Ti2TaZr (space group No. 225); HSE06; electronic density of states near the Fermi level (within about 0.2 eV) 1.677 states/eV per atom; Fermi velocity averaged over the Fermi surface 3.152 10⁵ m/s
chalcopyrite MgSiAs2; PBEsol0; calculated direct gap E_g,dir 2.328 eV; vs measured: band gap = 1.83 eV
Li2InScSe3S (space group P1); PET-MAD-S 1.6 (machine-learned potential) (remark: without LO-TO splitting); ω_max(Γ) 349 cm^-1
TaKO3 (space group No. 221), started as P4mm; PBEsol (remark: doubtful); frequency of the lowest Γ-point optical mode (negative values denote imaginary frequencies) 80.84 cm^-1